{"compound": "AgGaP2S6", "space_group": "P-31c", "method": "HSE06+D3", "net magnetic moment [μB/atom]": 0.00}
{"compound": "sulvanite-type Cu3TaSe4", "space_group": "P-43m", "experiment": "band gap 2.36 eV (powder, optical measurement)", "method": "HSE06 hybrid DFT", "theoretical band gap [eV]": 2.47}
{"compound": "La9Ce3N13", "space_group": "R3", "system": "(31-42) surface", "method": "r2SCAN meta-GGA", "remark": "may be polar", "surface energy [J/m2]": 0.71}
{"compound": "rock-salt CaPo", "experiment": "density 6.04 g/cm³ (halite type)", "method": "r2SCAN+rVV10", "density [g/cm³]": 6.02, "cohesive energy [eV/atom]": 3.96}
{"compound": "W5B4C3", "space_group": "P-6m2", "system": "(10-11) surface", "method": "r2SCAN meta-GGA", "surface energy [J/m2]": 3.83}
{"compound": "ordered Sn2SiTe0.25Se1.25S2.5", "space_group": "P1", "method": "r2SCAN+rVV10", "bulk modulus [GPa]": 21}
{"compound": "CoMoN2", "space_group": "P63/mmc", "system": "double counting: following, bands: r2scan, kelvin: 600", "method": "r2SCAN+DMFT at 600 K", "remark": "with mostly assumed scattering", "paramagnet's power factor at 600 K by DMFT [μW/(cm K²)]": 0.0, "paramagnet's electronic thermal conductivity at 600 K by DMFT [W/(m K)]": 10.1}
{"compound": "perovskite ZnGeO3", "space_group": "Pnma", "method": "r2SCAN meta-GGA", "lattice thermal conductivity along a at 300 K by the Boltzmann equation in r2SCAN [W/(m K)]": 7.21, "lattice thermal conductivity along b at 300 K by the Boltzmann equation in r2SCAN [W/(m K)]": 7.14, "lattice thermal conductivity along c at 300 K by the Boltzmann equation in r2SCAN [W/(m K)]": 6.47, "free path beyond which half of the heat is carried at 300 K by the Boltzmann equation in r2SCAN [nm]": 30.8, "mean lattice thermal conductivity with one isotope of each element at 300 K by the Boltzmann equation in r2SCAN [W/(m K)]": 7.06, "share of the heat-carrying phonons' scattering that is by four-phonon collisions at 300 K by the Boltzmann equation in r2SCAN [%]": 14.0}
{"compound": "ScTaO4", "space_group": "I-4m2", "method": "r2SCAN meta-GGA", "remark": "without LO-TO splitting", "highest zone-center phonon frequency [cm-1]": 685}
{"compound": "Gd3ScO6", "space_group": "Ia-3", "system": "temperature: 300", "method": "Boltzmann equation in PET-OMat, on a structure that the potential relaxed and DFT didn't", "mean lattice thermal conductivity at 300 K by the Boltzmann equation in a learned potential [W/(m K)]": 5.12, "lattice thermal conductivity in its best direction at 300 K by the Boltzmann equation in a learned potential [W/(m K)]": 5.12, "lattice thermal conductivity in its worst direction at 300 K by the Boltzmann equation in a learned potential [W/(m K)]": 5.12, "ratio of the best direction's lattice thermal conductivity to the worst's at 300 K by the Boltzmann equation in a learned potential": 1.00, "mean lattice thermal conductivity with one isotope of each element at 300 K by the Boltzmann equation in a learned potential [W/(m K)]": 5.13, "mean width of the phonons, as a share of their frequency, at 300 K by the Boltzmann equation in a learned potential [%]": 2.94}
{"compound": "W5PtC4", "space_group": "P-6m2", "method": "r2SCAN meta-GGA", "volume [Å³/atom]": 11.5}
{"compound": "zircon-type ScVO4", "space_group": "I41/amd", "method": "Meep, on r2SCAN+U with the gap of HSE06", "wire-grid extinction ratio at 193 nm [dB]": 35.6, "wire-grid transmittance at 193 nm [%]": 24}
{"compound": "RhH3", "space_group": "Cmcm", "method": "r2SCAN+rVV10", "formation energy [eV/atom]": 0.12}
{"compound": "MnAl2O4", "space_group": "Pnma", "experiment": "MnAl2O4 (spinel, Fd-3m): density 4.03 g/cm³ (X-ray density, from cell of artificial compound)", "method": "r2SCAN+U", "density [g/cm³]": 3.90, "energy above competing phases [meV/atom]": 95}
{"compound": "CsVWO6", "space_group": "Cc", "method": "HSEsol", "net magnetic moment [μB/atom]": 0.00}
{"compound": "paramontroseite VO2", "space_group": "Pnma", "method": "r2SCAN meta-GGA", "largest atomic moment [μB]": 0.85, "magnetisation [T]": 0.37, "size of the spin polarisation at Fermi level [%]": 100, "lead of parallel spins over the best other order [meV per magnetic atom]": 14}